Calculated properties

Sb2SeTe2 (#160)
functional: PBE+D3(BJ)
elastic constant C33: 53.51 GPa
elastic constant C44: 37.63 GPa
Poisson's ratio (Hill average): 0.241

hcp Pd (P63/mmc)
functional: GGA-PBE
elastic constant C33: 250.4 GPa
elastic constant C44: 26.50 GPa
Poisson's ratio (Hill average): 0.404
longitudinal speed of sound in a polycrystal: 4.314 km/s
transverse speed of sound in a polycrystal: 1.734 km/s
elastic Debye temperature: 235.2 K
observed: Pd (Fm-3m): longitudinal speed of sound = 4.599 km/s (298 K, quasi-isotropic); Pd (fcc, Fm-3m): Poisson's ratio = 0.394, transverse speed of sound = 1900 m/s, Debye temperature = 275 K (298 K, calorimetric)

rutile-type zirconia (#136)
functional: GGA-PBEsol
elastic constant C33: 459.4 GPa
elastic constant C44: 94.14 GPa
Poisson's ratio (Hill average): 0.304
observed: ZrO2 (phase not stated): Poisson's ratio = 0.31 (ceramic, sintered)

Ir2Cu (#140)
functional: GGA-PBEsol
elastic constant C33: 437.6 GPa
elastic constant C44: 79.47 GPa
Poisson's ratio (Hill average): 0.414
longitudinal speed of sound in a polycrystal: 4.367 km/s
transverse speed of sound in a polycrystal: 1.673 km/s
elastic Debye temperature: 237.5 K

Al4PAsSb2 (#156)
functional: GGA-PBEsol
elastic constant C33: 131.6 GPa
elastic constant C44: 25.75 GPa
Poisson's ratio (Hill average): 0.281
Vickers hardness (empirical estimate): 4.909 GPa
longitudinal speed of sound in a polycrystal: 5.333 km/s
transverse speed of sound in a polycrystal: 2.945 km/s

Cu2CdZnO4 (P4/mmm)
functional: r2SCAN meta-GGA
elastic constant C33: 217.6 GPa
elastic constant C44: 57.50 GPa
Poisson's ratio (Hill average): 0.385
longitudinal speed of sound in a polycrystal: 5.691 km/s
transverse speed of sound in a polycrystal: 2.460 km/s
elastic Debye temperature: 378.4 K

Li2CdSiSe4 (#82)
functional: GGA-PBE
elastic constant C33: 46.23 GPa
elastic constant C44: 21.09 GPa
hole mass (harmonic mean over directions): 1.055 m_e

PbGe11 (#156)
functional: GGA-PBEsol
elastic constant C33: 131.1 GPa
elastic constant C44: 30.19 GPa
Poisson's ratio (Hill average): 0.258
longitudinal speed of sound in a polycrystal: 4.337 km/s
transverse speed of sound in a polycrystal: 2.476 km/s
elastic Debye temperature: 283.4 K

GeSi3 (#115)
functional: r2SCAN meta-GGA
elastic constant C33: 157.9 GPa
elastic constant C44: 78.99 GPa

Ga2AlSb3 (#156)
functional: DFT-LDA
elastic constant C33: 113.0 GPa
elastic constant C44: 28.59 GPa

α-titanium (#194)
functional: GGA-PBEsol
elastic constant C33: 197.6 GPa
elastic constant C44: 40.41 GPa
observed: C33 = 180 GPa (hexagonal, single crystal), C44 = 46.5 GPa (α (hcp), single crystal, 298 K)

tetragonal germanium disulfide (#122)
functional: DFT-LDA
elastic constant C33: 59.03 GPa
elastic constant C44: 35.25 GPa

SnSiO4 (#113)
functional: GGA-PBE
elastic constant C33: 524.2 GPa
elastic constant C44: 117.5 GPa

Cs2MgS2O6 (#166)
functional: GGA-PBEsol
elastic constant C33: 16.71 GPa
elastic constant C44: 19.60 GPa
Poisson's ratio (Hill average): 0.197
longitudinal speed of sound in a polycrystal: 3.799 km/s
transverse speed of sound in a polycrystal: 2.335 km/s
elastic Debye temperature: 300.8 K

alpha-tungsten trioxide (#129)
functional: optB88-vdW
elastic constant C33: 197.4 GPa
elastic constant C44: 58.99 GPa

hexagonal barium iodide
functional: GGA-PBE
elastic constant C33: 28.35 GPa
elastic constant C44: 11.17 GPa

ReMoO6 (#99)
functional: GGA-PBE
elastic constant C33: 198.6 GPa
elastic constant C44: 61.54 GPa
Poisson's ratio (Hill average): 0.279
longitudinal speed of sound in a polycrystal: 7.262 km/s
transverse speed of sound in a polycrystal: 4.021 km/s
elastic Debye temperature: 556.6 K

Si3CGe2 (#156)
functional: GGA-PBE
elastic constant C33: 231.8 GPa
elastic constant C44: 57.60 GPa

NiBr2 (nickel bromide) (#164)
functional: DFT-LDA
elastic constant C33: 27.26 GPa
elastic constant C44: 6.42 GPa
Poisson's ratio (Hill average): 0.278

SnO2 (P42/nmc), on the lattice of ZrO2
functional: AM05
elastic constant C33: 342.3 GPa
elastic constant C44: 10.65 GPa
Poisson's ratio (Hill average): 0.396
observed: unstrained SnO2 (P42/mnm): Poisson's ratio = 0.29 (single crystal, Voigt-Reuss-Hill average of ultrasonic elastic constants)

Cd2SSe (#160)
functional: DFT-LDA
elastic constant C33: 97.36 GPa
elastic constant C44: 14.54 GPa
Poisson's ratio (Hill average): 0.375
longitudinal speed of sound in a polycrystal: 3.962 km/s
transverse speed of sound in a polycrystal: 1.774 km/s
elastic Debye temperature: 202.0 K

trigonal Te (P3121)
functional: r²SCAN+D4
elastic constant C33: 67.52 GPa
elastic constant C44: 29.40 GPa
Poisson's ratio (Hill average): 0.219
longitudinal speed of sound in a polycrystal: 2.549 km/s
transverse speed of sound in a polycrystal: 1.530 km/s
elastic Debye temperature: 154.2 K
observed: C33 = 70 GPa (trigonal, single crystal), C44 = 30.94 GPa (trigonal, single crystal, 298 K), Poisson's ratio = 0.33 (hexagonal), longitudinal speed of sound = 2610 m/s (hexagonal, 293 K), transverse speed of sound = 1.41 km/s (polycrystal, 98% dense, ultrasonic pulse-echo), Debye temperature = 153 K (low temperature limit)

D022 titanium trialuminide
functional: r2SCAN meta-GGA
elastic constant C33: 236.6 GPa
elastic constant C44: 104.6 GPa
Poisson's ratio (Hill average): 0.172
longitudinal speed of sound in a polycrystal: 8.462 km/s
transverse speed of sound in a polycrystal: 5.325 km/s
elastic Debye temperature: 697.8 K
observed: C33 = 217.5 GPa (tetragonal, single crystal), C44 = 92 GPa (tetragonal, single crystal), Poisson's ratio = 0.196 (ultrasonic pulse echo), Debye temperature = 681 K (single crystal, 295 K, from elastic constants, ultrasonic velocities)

Pb2CdSe3 (#164)
functional: r2SCAN meta-GGA
elastic constant C33: 84.95 GPa
elastic constant C44: 28.76 GPa
Poisson's ratio (Hill average): 0.323
longitudinal speed of sound in a polycrystal: 3.393 km/s
transverse speed of sound in a polycrystal: 1.733 km/s
elastic Debye temperature: 192.6 K

wurtzite cadmium selenide (#186)
functional: DFT-LDA
elastic constant C33: 92.15 GPa
elastic constant C44: 12.87 GPa
Poisson's ratio (Hill average): 0.387
longitudinal speed of sound in a polycrystal: 3.727 km/s
transverse speed of sound in a polycrystal: 1.598 km/s
elastic Debye temperature: 178.2 K
observed: C33 = 84.3 GPa, C44 = 13.17 GPa (hexagonal), Poisson's ratio = 0.37, longitudinal speed of sound = 3.57 km/s (single crystal, low temperature, resonant Brillouin scattering), transverse speed of sound = 1.54 km/s (300 K), Debye temperature = 181 K

4H diamond (carbon) (#194)
functional: WC
elastic constant C33: 1264 GPa
elastic constant C44: 476.6 GPa
Poisson's ratio (Hill average): 0.076
Vickers hardness (empirical estimate): 79.45 GPa
longitudinal speed of sound in a polycrystal: 18.03 km/s
transverse speed of sound in a polycrystal: 12.22 km/s
observed: C (diamond, Fd-3m): Poisson's ratio = 0.07 (298 K), longitudinal speed of sound = 17.5 km/s, transverse speed of sound = 12.3 km/s (derived from measured elastic constants); C (phase not stated): Vickers hardness = 8000 kgf/mm²

GeSSe (#156)
functional: PBE+D3(BJ)
elastic constant C33: 34.32 GPa
elastic constant C44: 10.58 GPa
Poisson's ratio (Hill average): 0.267

Mg2AsBr (R3m)
functional: GGA-PBE
elastic constant C33: 18.21 GPa
elastic constant C44: 6.61 GPa

PbSnSe3 (R3m)
functional: DFT-LDA
elastic constant C33: 40.80 GPa
elastic constant C44: 9.85 GPa

LiSbS2 (R-3m)
functional: GGA-PBE
elastic constant C33: 67.03 GPa
elastic constant C44: 22.48 GPa
Poisson's ratio (Hill average): 0.239
longitudinal speed of sound in a polycrystal: 4.615 km/s
transverse speed of sound in a polycrystal: 2.701 km/s
elastic Debye temperature: 324.0 K

In2O3 (indium oxide) (#148)
functional: GGA-PBEsol
elastic constant C33: 164.1 GPa
elastic constant C44: 46.66 GPa
Poisson's ratio (Hill average): 0.301
longitudinal speed of sound in a polycrystal: 5.549 km/s
transverse speed of sound in a polycrystal: 2.958 km/s
elastic Debye temperature: 413.4 K

AlBa2NbO6 (#123)
functional: GGA-PBEsol
elastic constant C33: 247.2 GPa
elastic constant C44: 121.2 GPa